Computed values

Q: What does HSE06 give for KCuC₂ [P4₂/mmc, No. 131]?
A: The calculated least direct gap is 3.09 eV.

Q: What does HSE06 give for half-Heusler ScNiBi [F4̄3m, No. 216]?
A: The calculated least direct gap is 1.30 eV.

Q: What does HSE06 give for BaCaBe₄N₄ [I422, No. 97]?
A: The calculated least direct gap is 2.83 eV.

Q: What does HSE06 give for LiInSnO4 [Imma]?
A: The calculated least direct gap is 3.88 eV.

Task: estimate the HSE06 result for KVO₃ [Pbcm, No. 57].
Answer: calculated least direct gap 4.66 eV
When it is measured, the band gap is 3.1 eV (powder, 295 K, diffuse reflectance).

Q: What does HSE06 give for TlLuZr₃S₈ [R3̄m, No. 166]?
A: The calculated least direct gap is 1.54 eV.

Q: What does r2SCAN+rVV10 give for PbSn₃O₈ [Cmmm, No. 65]?
A: The calculated least direct gap is 0.92 eV.

Task: estimate the HSE06 result for Li₃MgTaO₅ [P1̄, No. 2].
Answer: calculated least direct gap 6.15 eV